First-principles data

| formula | symmetry | system | theory | remark | result | experimental value |
|---|---|---|---|---|---|---|
| defect chalcopyrite CdAl2S4 | - | - | rev-vdW-DF2 | - | mean atomic volume 22.5 Å^3/atom | volume 22.82 Å³/atom (diffraction) |
| Al1 In3 N4 | P3m1, #156 | - | WC | - | calculated minimum vertical band gap 0.260 eV | - |
| HfZrS4 | P-4m2 | - | PBEsol | without LO-TO splitting | ω_max(Γ) 375 cm^-1 | - |
| In2 Mg1 O6 Ti1 | P4/mmm, #123 | - | r2SCAN | - | density of electronic states g(E) within roughly 0.2 eV on either side of the Fermi level 0.164 states/eV per atom | - |
| Ga2 In1 P3 | R3, #146 | under an applied pressure of 4.5 GPa | PET-OMAD-S (machine-learned potential) | - | mean atomic volume 20.7 Å^3/atom | - |
| HfReS2Se2 | P-6m2 | +3.6% biaxial strain in the (0001) plane | rev-vdW-DF2 | - | lattice parameter along the a axis 3.566 Å; cell length c 12.21 Å; ρ 7.242 g cm⁻³; mean nearest-neighbor separation 2.575 Å; d_min(Se–first shell) 2.671 Å; longest Se bond length in the first coordination shell 2.671 Å | - |
| Se2 Sn1 | - | two-dimensional structure | r2SCAN | - | EA 5.24 eV | - |
| In1 Li1 O2 | P4/nmm, #129 | biaxial ε∥ = -1.5%, (001) plane | PBE+D3(BJ) | doubtful | ε(0) 36.7 | - |
| Re2 Zn1 | I4/mmm, #139 | - | PBEsol | - | formation energy 0.12 eV atom⁻¹ | - |
| Hf2 Mo1 Si4 Ti1 | Pmmm, #47 | under an applied pressure of 12 GPa | r2SCAN | - | longest Mo bond length in the first coordination shell 2.837 Å; ΔV/V -7.288 % | - |
| Fe1 Se1 Te1 | Pmn2_1, #31 | uniaxial strain ∥ [010]: +0.75% | PBEsol | - | mean atomic volume 18.2 Å^3/atom | - |
| SnSe | - | sheet, +2% biaxial strain in its plane | PW91 | - | IP 4.70 eV | - |
| Cu1 Se1 | F-43m, #216 | - | PET-MAD-S 1.6 (machine-learned potential) | - | GH 16.91 GPa; polycrystalline Young's modulus (Hill) 47.42 GPa; c11 96.47 GPa; c12 73.26 GPa; c44 21.75 GPa; Poisson's ratio (Hill) 0.402 | - |
| tetragonal ZrO2 | - | biaxial ε∥ = -2.4%, (001) plane | PBEsol | - | lattice parameter along the a axis 3.501 Å; cell length c 5.237 Å; ρ 6.376 g cm⁻³; mean nearest-neighbor separation 2.053 Å; d_min(Zr–first shell) 2.053 Å; longest Zr bond length in the first coordination shell 2.053 Å | unstrained ZrO2 (P42/nmc): a = 3.596, c = 5.177 Å (diffraction); unstrained ZrO2 (tetragonal, P42/nmc): density 6.1 g/cm³ |
| cubic Heusler Mn3Ge | - | - | revTPSS | doubtful | magnetic moment 0.25 Bohr magnetons per atom | Mn3Ge (D0_22, I4/mmm): saturation moment per atom 0.23 μB (298 K, composition Mn3.4Ge) |
| BN | F-43m | -1.2% uniaxial strain along [110] | MACE-MPA-0+D3(BJ) (machine-learned potential) | - | mean atomic volume 5.9 Å^3/atom | unstrained BN (F-43m): volume 5.91 Å³/atom (diffraction) |